When Ba3 F18 Ge1 Sn2 (#155) is calculated with GW (G0W0 from r2SCAN), the calculated energy band gap is 10.0 eV. We ran HSE12s on ordered Cu$_{2}$CdSi$_{0.5}$Ge$_{0.5}$S$_{4}$ (#38) and found that its calculated energy band gap is 2.2 eV. When rutile GeO$_{2}$ is calculated with HSEsol, the calculated energy band gap is 3.6 eV. In the lab, GeO2 (P42/mnm) shows a band gap of 4.68 eV (rutile, 10 K, optical absorption). We ran HSE06 on CmS$_{2}$ (#11) (+1.6% strain along the [001] axis, no transverse cell relaxation) and found that its calculated energy band gap is 0.0 eV. We ran WC on C$_{4}$H$_{16}$Cl$_{6}$N$_{2}$Pt (#71) (-1.6% [100] uniaxial strain) and found that its calculated energy band gap is 2.2 eV. When W (-1% [110] uniaxial strain) is calculated with HSE06, the calculated energy band gap is 0.0 eV. When unstrained W (Im-3m) is measured, the band gap is 0 eV (a metal, no gap). When Hf1 Nb1 S4 (#164) (+0.8% [1-100] uniaxial strain) is calculated with MS1, the calculated energy band gap is 0.0 eV. When As1 La1 P1 Ru2 (#107) is calculated with WC, the calculated energy band gap is 0.0 eV. We ran HSE06 on Ga1 O8 Pb4 Ta1 (#65) (under 2 GPa pressure) and found that its calculated energy band gap is 2.6 eV. When Ba2 O8 Ru3 (#12) (biaxially strained by -1.2% in the (001) plane) is calculated with r²SCAN, the calculated energy band gap is 0.0 eV. When Al4 Rh1 Sc1 Sn1 (#123) (biaxially strained by +1% in the (100) plane) is calculated with PBEsol, the calculated energy band gap is 0.0 eV. When Ag1 Bi1 Cs1 Rb1 (#40) is calculated with MS0, the calculated energy band gap is 1.0 eV. We ran GW (G0W0 from HSE06) on Cs2BaPb2Te4 (C2/m) (+2.4% shear strain between [001] and [010]) and found that its calculated energy band gap is 1.7 eV. When Ni1 O3 Sr1 (#221) is calculated with HSE06, the calculated energy band gap is 0.0 eV. We ran HSE12 on ordered PbHgS$_{1.5}$Te$_{0.5}$ (#38) and found that its calculated energy band gap is 1.3 eV. When ordered KAl$_{0.5}$Ga$_{0.5}$Se$_{2}$ (#1) is calculated with HSE06, the calculated energy band gap is 3.5 eV. When Fe4 In1 Ti1 (#216) (under biaxial strain of +2.4% in the (111) plane, other dimensions fixed) is calculated with OFR2 (remark: doubtful), the calculated energy band gap is 0.0 eV. We ran GLLB-SC on chalcopyrite CuAlS$_{2}$ (biaxially strained by -2% in the (110) plane) and found that its calculated energy band gap is 3.7 eV. In the lab, unstrained CuAlS2 (I-42d) shows a band gap of 3.5 eV (optical absorption and thermoreflectance). When TaPtS4 (P2/m) (at 1 GPa) is calculated with HSE06+D3(BJ), the calculated energy band gap is 0.0 eV. We ran r²SCAN on C5 Si2 Ti2 W1 (#160) (under 2.5 GPa pressure) and found that its calculated energy band gap is 0.0 eV. We ran HSE12s on Ag1 Co1 Ni1 Rh1 (#35) (at the lattice parameters of RuRhNiAg) and found that its calculated energy band gap is 0.0 eV. We ran PBEsol+D3(BJ) on C6 N4 (#14) (under biaxial strain of +1.6% in the (010) plane, other dimensions fixed) and found that its calculated energy band gap is 2.1 eV. When chalcopyrite AgGaS2 (I-42d) is calculated with vdW-DF2, the calculated energy band gap is 0.6 eV. As measured, it has a band gap of 2.73 eV (chalcopyrite, 300 K). We ran r²SCAN on B1 Ga4 P5 (#160) and found that its calculated energy band gap is 0.9 eV.